DFT results

When rhombohedral S$_4$Se$_4$Sn$_3$Ti in R3m is calculated with PET-OMat-S (machine-learned potential), the formation energy is -0.53 eV per atom.
We ran PBEsol+D3 on the alpha-elemental tin(001) surface (6.5 Å film, hydrogen-capped) and found that its electron affinity is 3.86 eV.
We ran HSE06@PBE on a two-dimensional crystal of hexagonal tungsten disulphide in P6$_3$/mmc (3 layers) and found that its ionization potential is 5.33 eV. Experiment gives WS2 (R3m) an ionisation energy of 5.74 eV (film, 1 layer).
We ran vdW-DF-cx on the Va$_\text{Si}$[0] defect in rhombohedral AlCNbSi in R3m (28-atom cell) and found that its density of states within about 0.4 eV of the Fermi level is 0.335 states/eV per atom.